First-principles data

As measured, SiC (phase not stated) has an electronic permittivity of 6.7 (approximate). Calculations on 8H-silicon carbide with DFT-r2SCAN yield a mean electronic relative permittivity of 6.592.

With DFT-PBE, we obtain for PtAgIr<sub>3</sub> (R3m, #160) a formation energy of 0.18 eV/atom.

Experiment gives unstrained CaPd5 (P6/mmm) a volume of 16.15 Å³/atom (diffraction). Calculations on CaPd5 (P6/mmm) (-1.6% biaxial strain in the (0001) plane) with DFT-PBEsol yield a volume of 17.1 Å³/atom.

Calculations on HfZrCrN<sub>3</sub> (P3m1, #156) with DFT (LDA) yield a net magnetic moment of 0.00 μB/atom.

Calculations on BaAl2TiO6 (P4/mmm) (on the lattice of BaAl2HfO6) with DFT-PBEsol yield a computed smallest direct gap of 0.871 eV.

Calculations on ordered Zr<sub>0.25</sub>Ti<sub>0.75</sub>Si<sub>0.75</sub>Ge<sub>0.25</sub> (Pm, #6) with PET-OMat-S (machine-learned potential) yield a formation energy of -0.74 eV/atom.

Calculations on Ti<sub>2</sub>Cr<sub>2</sub>AlN<sub>3</sub> (P6<sub>3</sub>mc, #186) with DFT-PBE yield a lattice constant a of 2.985 Å, a lattice constant c of 22.53 Å, a density of 5.134 g/cm³, a mean distance to the nearest neighbour of 2.133 Å, a shortest distance from Al to its first shell of neighbours of 2.759 Å and a longest distance from Al to its first shell of neighbours of 2.985 Å.

Calculations on RuNiCu2Al4 (Pmmm) with DFT-PBE (remark: doubtful: it includes the strain energy of another functional's geometry) yield a formation energy of -0.45 eV/atom.

With MS2, we obtain for RbFeTe<sub>2</sub> (C2/c, #15) (in the unit cell of KFeTe<sub>2</sub>) a largest spin moment on one atom of 3.093 μB.

Calculations on TiZrGe (Cmcm, #63) ((001) in-plane biaxial strain of +1.2%) with r²SCAN+SOC yield a density of states at the Fermi level of 1.157 states/eV per atom.

With PET-MAD-S 1.6 (machine-learned potential), we obtain for WGeSiO<sub>6</sub> (P2, #3) ((001) in-plane biaxial strain of +2%) a volume of 15.9 Å³/atom.

With DFT-PBEsol, we obtain for vanadium dioxide (VO<sub>2</sub>) (Imma, #74) a net magnetic moment of 0.33 μB/atom.